DFT results

AgCsF3 (space group I4/mcm) was studied in LDA, where its density of states within about 0.4 eV of the Fermi level equals 0.258 states/eV per atom.

Within r2SCAN, an In substitutional on Bi in Bi2La4AsN2 (space group C2/m) (on 1 of 6 sublattice sites) is found to have a density of states within about 0.4 eV of the Fermi level of 0.233 states/eV per atom.

Within r2SCAN, Cd2Si (space group Fm-3m) is found to have a reflectance at 589 nm of 55.78 %, an extinction coefficient at 589 nm of 3.354 and an extinction coefficient at 193 nm of 1.924.

A Sn substitutional on As in Cu3K2RbAs2 (space group R-3m) (on 1 of 8 sublattice sites) was studied in HSE06 (remark: doubtful: it includes the strain energy of another functional's geometry), where its substitution energy equals 2.32 eV.

Within HSE06, a (010)-oriented Al4GaIr surface (space group I41/amd) (d_slab = 8.4 Å) is found to have a work function of 4.51 eV.

Within r2SCAN, a (100)-oriented AlAg3La surface (space group I4mm) (d_slab = 4.3 Å) is found to have a mean distance to the nearest neighbour of 2.717 Å, a distance between the film's outermost nuclei of 2.640 Å and a shortest distance between two atoms of 2.596 Å.

V6CrMo4In (space group Imm2) was studied in SevenNet-l3i5 (machine-learned potential), where its transverse speed of sound in a polycrystal equals 2.354 km/s and its elastic Debye temperature equals 324.6 K.

a (100)-oriented Fe5O8 surface (space group C2/m) (d_slab = 9.5 Å) was studied in HSE12s, where its computed band gap equals 2.82 eV.

Within PBEsol, PdLa (space group P21/m) (remark: doubtful: it relaxed to a cell whose proportions differ from the given one's by over 8%) is found to have a volume of 24.5 Å³ per atom.

a (101)-oriented Ni4Rh3 surface (space group I4/mmm) (d_slab = 7.8 Å) was studied in r2SCAN, where its magnetic moment equals 0.92 μB per atom.

Within BEEF-vdW, Ga substituting for Al in Pd2CuAl4 (space group P4/mmm) (1 in 16) (remark: doubtful: it includes the strain energy of another functional's geometry) is found to have a substitution energy of 0.42 eV.

When GaSe (P-6m2) is measured, the band gap is 1.91 eV (spectroscopic ellipsometry). Within GLLB-SC, GaSe (space group C2/m) is found to have a computed band gap of 2.25 eV.

Within PBEsol, N substituting for O in CsRbSn2O3 (space group R-3m) (1 in 12) is found to have a substitution energy of 4.48 eV.

Within PBEsol, SnGeSi4N8 (space group Pm) is found to have a Vickers hardness (empirical estimate) of 12.42 GPa, a longitudinal speed of sound in a polycrystal of 8.554 km/s, a transverse speed of sound in a polycrystal of 4.416 km/s and an elastic Debye temperature of 648.5 K.

A neutral Zr-on-Bi antisite in Bi2FeZr6 (space group P31m) (27 atoms/cell) was studied in HISS, where its density of states within about 0.4 eV of the Fermi level equals 0.636 states/eV per atom.

Within r2SCAN, Ni3Nb (space group P63/mmc) is found to have a density of states within about 0.4 eV of the Fermi level of 0.562 states/eV per atom, a shear modulus (Hill average) of 99.75 GPa, a Young's modulus (Hill average) of 261.6 GPa, an elastic constant C11 of 399.8 GPa, an elastic constant C12 of 158.9 GPa and an elastic constant C13 of 140.6 GPa.

Within HSE06, Sn2YCa (space group P4/mmm) is found to have a density of states within about 0.4 eV of the Fermi level of 0.489 states/eV per atom.

Sn substituting for Sb in MgPd2Sb (space group Fm-3m) (1 in 8) was studied in r2SCAN+rVV10+SOC, where its substitution energy equals -0.37 eV.

Ca2IrNiO6 (space group C2/m) was studied in LDA+U (remark: doubtful: the moment doesn't fit the electron count, so bands are partly filled on this k-mesh), where its largest spin moment on one atom equals 1.688 μB.

Pt7Pd2 (space group P-31m) was studied in r2SCAN+rVV10, where its density of states within about 0.2 eV of the Fermi level equals 1.765 states/eV per atom.

Within r2SCAN, a neutral Ti vacancy (4-fold site) in Ti4N3 (space group Cmmm) (28 atoms/cell) is found to have a density of states within about 0.4 eV of the Fermi level of 0.405 states/eV per atom.

Within r2SCAN, a (001)-oriented Nb2Cu3O8 surface (space group P-1) (d_slab = 5.8 Å) (remark: not the ground state) is found to have a surface energy of 0.82 J/m².

a (10-10)-oriented AlLa6Sb2 surface (space group P-62m) (d_slab = 22.0 Å) was studied in r2SCAN, where its work function equals 2.78 eV.

a (100)-oriented HfBa2S2Se2 surface (space group I4/mmm) (d_slab = 4.9 Å) was studied in PBEsol, where its ionization energy equals 4.78 eV.